Computed values

We ran DFT-PBEsol on Br2F4GeRb2 in I4/mmm (biaxial ε∥ = +2.25%, (100) plane) and found that its static dielectric constant ε0 is 5.2.
We ran DFT-PBEsol on barium bismuth niobium oxide (Ba2BiNbO6) in R-3 and found that its static dielectric constant ε0 is 183.1.
When Mg2Cd2ZnS5 in Cm is calculated with DFT-PBEsol, the static dielectric constant ε0 is 8.3.
We ran DFT-r2SCAN on LuNbO4 in P2/c and found that its static dielectric constant ε0 is 17.7. Experimentally, LuNbO4 (C2/c) has a static permittivity of 17.4 (ceramic, microwave frequency (GHz)).
We ran DFT-r2SCAN on Cl6GeK2 in I4/m (sheared by +3% between the [100] and [001] axes) and found that its static dielectric constant ε0 is 6.8.
We ran DFT-PBEsol on LiTlZrF6 in P312 (+1.5% biaxial strain in the (0001) plane) and found that its static dielectric constant ε0 is 10.2.
We ran DFT-PBEsol on potassium strontium rhodium hydride (KSrRhH6) in F-43m (biaxial ε∥ = +1%, (110) plane) and found that its static dielectric constant ε0 is 8.7.
We ran DFT-PBEsol on lanthanum gold fluoride (LaAu5F8) in I-4m2 (remark: doubtful) and found that its static dielectric constant ε0 is 9.7.
When CdIn2N8P2Zn3 in P1 is calculated with DFT-PBEsol (remark: doubtful), the static dielectric constant ε0 is 11.6.
We ran DFT-PBEsol on In2Si2O7 in Fd-3m and found that its static dielectric constant ε0 is 19.3.
When magnesium zinc selenide (MgZn4Se5) in I-4m2 (biaxial ε∥ = -1.5%, (001) plane) is calculated with DFT-r2SCAN, the static dielectric constant ε0 is 8.8.
When calcium oxide (CaO) (P = 4 GPa) is calculated with DFT-PBEsol, the static dielectric constant ε0 is 14.1. In the lab, CaO (Fm-3m) at ambient pressure shows a static permittivity of 11.8 (283 K, dielectric measurement at 2 MHz).
We ran DFT-r2SCAN on InPSSe3 in P1 and found that its static dielectric constant ε0 is 9.3.
We ran DFT-PBEsol on Mg2BN2Br in C2/c (at 8 GPa) and found that its static dielectric constant ε0 is 9.8.
We ran DFT-PBEsol on cadmium nitride (CdN6) in C2 and found that its static dielectric constant ε0 is 8.0.
We ran DFT-PBEsol on barium calcium antimonide (BaCa2Sb2) in P-3m1 and found that its static dielectric constant ε0 is 14.6.
We ran PBEsol+D4 on rock-salt ZnO in Fm-3m and found that its static dielectric constant ε0 is 25.0. In the lab, ZnO (P63mc) shows a static permittivity of 8.75.
When barium zirconium lead oxide (Ba3Zr2PbO9) in P-3m1 (biaxial ε∥ = -2.25%, (0001) plane) is calculated with DFT-PBEsol, the static dielectric constant ε0 is 49.8.
When Ca4Al3GaAs4O4 in P1 is calculated with DFT-PBEsol, the static dielectric constant ε0 is 13.6.
We ran DFT-PBEsol on Ge2LaO7Sc in C2 and found that its static dielectric constant ε0 is 13.4.
We ran DFT-PBEsol on CdMg3S2Te3Zn in Cm (biaxial ε∥ = -1.6%, (001) plane) (remark: doubtful) and found that its static dielectric constant ε0 is 9.2.
When gallium aluminum arsenide (Ga4Al3As7) in R3m is calculated with DFT-PBEsol (remark: doubtful), the static dielectric constant ε0 is 13.9.
When CaLuOP in R-3m is calculated with DFT-PBEsol, the static dielectric constant ε0 is 18.2.
We ran DFT (LDA) on delafossite CuGaO2 (uniaxial [0001] strain of +0.8%) and found that its static dielectric constant ε0 is 10.4.